Calculated properties

We ran r2SCAN on Dy at infinite dilution in V₂B₃ (Cmcm) and found that its heat of solution of Dy is 1.31 eV, its heat of solution of Dy at saturation is 3.11 eV and its change of volume by one atom of Dy is 11.6 Å³.
When HfRh₃B (Pm3̄m) is calculated with r2SCAN+rVV10, the formation energy is -0.81 eV/atom.
When Co on Mg's site in Mg4Se3S (R3m) is calculated with the study of a defect in HSE06 (with r2SCAN+rVV10's lattice and size correction), the defect's acceptor level by HSE06, above the valence-band top is 3.40 eV and the defect's deepest level by HSE06, from the nearer band edge is 0.28 eV.
When Mo11CoSi24 (P1) is calculated with r2SCANh, the largest atomic moment is 1.23 μB and the magnetisation is 0.00 T.
We ran DD-RSH-CAM with spin-orbit coupling on Cd5OS4 (I-4m2) and found that its calculated excess of the least direct gap over the band gap by DD-RSH-CAM is 0.00 eV.
When NaBa₂Cu₃S₅ (C2/m) is calculated with r2SCAN, the net magnetic moment is 0.00 μB/atom.
We ran r2SCAN on LaFeIrSi₂ (I4̄m2) and found that its volume is 17.2 Å³/atom.
When Ba₂GdInSe₅ (Cmc2₁) is calculated with r2SCAN, the formation energy is -1.92 eV/atom.
We ran r2SCAN+rVV10 on K2In7Bi (P4mm) and found that its net magnetic moment is 0.00 μB/atom.
When V₁₂Ge₃P (Pmmm) is calculated with r2SCAN, the density is 6.86 g/cm³, the energy above competing phases is 8 meV/atom, the cohesive energy is 4.89 eV/atom and the states at Fermi level is 1.23 per eV per atom.
When a (010)-oriented surface of MgZn₂S₃ (Cc) is calculated with r2SCAN, the surface energy is 0.58 J/m2.
When beryllium diphosphide (C2/c) is calculated with r2SCAN, the formation energy is -0.40 eV/atom.
We ran r2SCAN on DyPt₃Si₂ (Imma) and found that its bulk modulus is 173 GPa.
We ran r2SCAN on Zr2Ir (I4/mcm) and found that its root-mean-square Fermi velocity is 3.00 10⁵ m/s, its plasma frequency along a is 3.25 eV, its plasma frequency along b is 3.25 eV and its plasma frequency along c is 3.45 eV.
We ran r2SCAN on the (021) surface of Fe8PdGa7Te8O48 (C2) and found that its surface energy is 1.03 J/m2.
We ran r2SCAN, against HSE06's band edges on the point defect Asᵢ in Al₇BN₈ (Cm) and found that its defect's donor level, below the conduction-band bottom is 2.25 eV, its defect's acceptor level, above the valence-band top is 3.29 eV and its defect's deepest level, from the nearer band edge is 2.25 eV.
When the (10-10) surface of Cr4GaAlC2 (P-6m2) is calculated with r2SCAN, the surface energy is 1.86 J/m2.
We ran r2SCAN on a (101̄0)-oriented surface of Hf₆In₂N (P3̄m1) and found that its adsorption energy of whole H2 in r2SCAN is -0.33 eV.
We ran r2SCAN+rVV10 on La₄Bi₃Te (I4/mmm) and found that its net magnetic moment is 0.00 μB/atom.
In experiments on KPt2S3 (R-3m), the volume is 22.63 Å³/atom (diffraction). We ran r2SCAN+rVV10 on KPt₂S₃ (P3̄m1) and found that its volume is 22.7 Å³/atom.
We ran DD-r2SCANH with spin-orbit coupling on Bi2Si2O7 (C2/m) and found that its calculated band gap is 3.95 eV.
We ran r2SCAN on Pd8Zn2Sb (C2/m) and found that its formation energy is -0.40 eV/atom.
When a (110)-oriented surface of Ra₈In₈O₁₉ (Cm) is calculated with r2SCAN, the surface energy is 0.92 J/m2.
We ran r2SCAN+rVV10 on La₃GaTe₂ (Fddd) and found that its volume is 33.2 Å³/atom.
We ran PBEsol on a (202̄5)-oriented surface of Ta₂V₃Mn (R3̄m) (NSP calculation) and found that its surface energy is 3.53 J/m2.
When sodium zinc antimonide (P6₃/mmc) is calculated with r2SCAN+rVV10, the net magnetic moment is 0.00 μB/atom.
We ran HSE06 on Be₃₁NiO₃₂ (Fmm2) and found that its calculated band gap is 4.62 eV.
We ran r2SCAN+rVV10 on SrWN₃ (P1) and found that its volume is 14.2 Å³/atom.
When thulium aluminium borate (R32) is calculated with r2SCAN+rVV10, the formation energy is -3.14 eV/atom.
We ran r2SCAN on Ti₃N₂ (P3̄m1) and found that its density is 5.06 g/cm³, its energy above competing phases is 86 meV/atom, its cohesive energy is 6.32 eV/atom and its states at Fermi level is 0.67 per eV per atom.
When Li₂Cu₄S₃ (C2/m) is calculated with r2SCAN, the bulk modulus is 60 GPa.
When ScPd6Sn (P4/mmm) is calculated with r2SCAN, the formation energy is -0.68 eV/atom.